DFT results

formula, space group, case, experiment, theory, remark, result
PdYAs, P4/nmm, "He_i^0 center, 24-atom cell, from the pure elements", -, r²SCAN+SOC, doubtful: it includes the strain energy of another functional's geometry, formation energy 1.70 eV
strontium pyrotantalate (Sr2Ta2O7), C2/m, "Cl_O center (3-fold site), 1 in 21", undoped Sr2Ta2O7 (Cmcm): band gap = 4.6 eV, HISS, -, calculated largest energy gap near the Fermi level 3.652 eV; calculated energy of the lowest unoccupied state relative to the highest occupied state 2.677 eV; net spin magnetisation per cell 1 Bohr magnetons
TiZrBa2O6, Fm-3m, "Ti_i^0 center, 30-atom cell", -, DFT-PBEsol, "doubtful: the moment doesn't fit the electron count, so bands are partly filled on this k-mesh", net spin magnetisation per cell 0.526 Bohr magnetons; maximum local spin moment 0.136 Bohr magnetons
Mo3W2S2Se8, Cm, "isolated sheet, 2 layers", -, rVV10, -, energy of cleavage 0.48 J m-2
Ga7As2Sb5, Cm, -, -, MS-PBEl, -, calculated energy of the lowest unoccupied state relative to the highest occupied state 0.000 eV
Au2ZrHf, P4mm, "Hf_Zr^0 center, 32-atom cell", -, r²SCAN+rVV10, -, N(E) within ~0.4 eV of E_F 0.478 states/eV per atom
Zr2CoGe, P21/m, "(010) surface, 11.2 Å film", -, DFT-HSE06, -, calculated band gap 0.00 eV
AuK2Cs3As2(11-20), R-3m, 14.9 Å film, -, N12, doubtful: it includes the strain energy of another functional's geometry, surface energy 0.24 J m-2
Zr4NiSn, P4/mcc, "neutral Sn vacancy, 24-atom cell", -, DFT-r2SCAN, -, N(E) within ~0.4 eV of E_F 1.156 states/eV per atom
Cd2MgSSe2, Immm, -, -, DFT-r2SCAN, -, hole effective mass m_h* harmonically averaged over directions 0.500 mₑ
BiSc5(010), Cmmm, 13.9 Å film, -, WC, -, N(E) within ~0.2 eV of E_F 2.095 states/eV per atom
Sn2Ag5Au5, C2/m, "Pd_Au center (next to 7 Ag, 3 Au and 2 Sn), 1 in 15", -, r²SCAN+SOC, doubtful: it includes the strain energy of another functional's geometry, substitution energy -0.41 eV
ScNi2P2, I4/mmm, "(100) surface, 5.6 Å film", -, DFT-r2SCAN, -, N(E) within ~0.2 eV of E_F 0.636 states/eV per atom
Ag4Cu3, I4mm, "(100) surface, 4.2 Å film", -, DFT-PBEsol, -, surface energy 1.38 J m-2
Zr3C2O(010), C2/m, 14.7 Å film, -, AM05, -, WF 2.31 eV
AgNiSe3(010), C2/m, 11.6 Å film, -, DFT-PBEsol, -, WF 5.17 eV